GGA-PBEsol predicts that Zr2Ga (I4/mcm) has a lowest optical phonon at the zone centre (negative if imaginary) of 85.07 cm⁻¹.
MACE-MPA-0 (machine-learned potential) gives SnGe7Si4 (P1) a volume of 23.1 Å³ per atom.
HSE predicts that La2Pd2SiAs (P-6m2) has a density of states within about 0.2 eV of the Fermi level of 0.331 states/eV per atom.
r2SCAN+SOC gives Ca2AsSb2 (Immm) a density of states within about 0.2 eV of the Fermi level of 0.258 states/eV per atom.
r²SCAN predicts that InGaN2 (R3m) (+2% (0001) biaxial strain) has a calculated smallest direct gap of 0.474 eV. In the lab, In0.5Ga0.5N (alloy, wurtzite, P63mc) shows a band gap of 1.75 eV (film, 295 K, optical absorption).
PBE0-1/3 gives SrB2ZrS3O3 (P1) a calculated smallest direct gap of 4.891 eV, a shear modulus (Hill average) of 31.41 GPa, a Young's modulus (Hill average) of 80.29 GPa, a Poisson's ratio (Hill average) of 0.278, a longitudinal speed of sound in a polycrystal of 5.447 km/s and a transverse speed of sound in a polycrystal of 3.019 km/s.
GGA-PBEsol predicts that Na2Mg2PAs (P4mm) has a shear modulus (Hill average) of 22.30 GPa, a Young's modulus (Hill average) of 55.79 GPa, an elastic constant C11 of 83.57 GPa, an elastic constant C12 of 6.52 GPa and an elastic constant C13 of 21.44 GPa.
r2SCANh gives Cu2MnTiS2Se2 (Fmm2) (remark: not the ground state) a calculated band gap of 1.41 eV.
r2SCAN+D3(BJ) gives Ag2Bi2O2SSe (P4mm) a calculated smallest direct gap of 1.111 eV.
r2SCAN+D3(BJ) predicts that Ba2Nb2O7 (C2/m) has a volume of 20.1 Å³ per atom.
GGA-PBEsol gives Pb3Ga3Ge2SbO14 (P321) an elastic Debye temperature of 326.5 K.
MVS predicts that Nb2MoRh (Fm-3m) has a density of states within about 0.2 eV of the Fermi level of 1.060 states/eV per atom and a mean Fermi velocity of 3.535 10⁵ m/s.
r²SCAN gives Al2AsSb (R3m) (+0.5% uniaxial strain along [11-20]) (remark: without LO-TO splitting) a top optical phonon of 361 cm⁻¹.
PET-OMat-S (machine-learned potential) predicts that In2GaP2Sb (I-4m2) has an elastic constant C44 of 30.04 GPa, a Poisson's ratio (Hill average) of 0.296, a Vickers hardness (empirical estimate) of 3.691 GPa, a longitudinal speed of sound in a polycrystal of 4.168 km/s, a transverse speed of sound in a polycrystal of 2.242 km/s and an elastic Debye temperature of 246.9 K.
r²SCAN gives MgCdB4C4 (P2/m) a mean distance from Mg to its 12 nearest neighbours of 2.398 Å and a mean distance from Cd to its 12 nearest neighbours of 2.612 Å.
HSE gives Fr3CsBr4Cl4 (Amm2) a calculated smallest direct gap of 3.763 eV.
HSE predicts that WPt (Pmma) has a mean Fermi velocity of 6.375 10⁵ m/s.
SG4 gives B2AsN (P-4m2) (+1.5% equibiaxial strain in (001), other strain components zero) an energy relative to the unstrained cell of 6.308 meV/atom and a mean in-plane stress, positive in tension of 7.074 GPa.
r²SCAN gives barium metatantalate (P-31m) (-0.8% (0001) biaxial strain) an energy relative to the unstrained cell of 1.966 meV/atom and a mean in-plane stress, positive in tension of -2.355 GPa.
HSE predicts that Ag2Sn (P-1) has a volume of 20.1 Å³ per atom.
mBJ gives AgMg2AlSe4 (I-42m) a hole mass (harmonic mean over directions) of 2.041 m_e.
optB88-vdW predicts that Cs2NaCaF6 (Fm-3m) (P = 6 GPa) has a density of states within about 0.2 eV of the Fermi level of 1.853 states/eV per atom.
HSE gives GaAl4P5 (I-4m2) (fixed GaAl4As5 cell) a calculated smallest direct gap of 2.508 eV.
GGA-PBEsol gives VTaNb (P3m1) a resistivity at 300 K of 31.8 μΩ cm.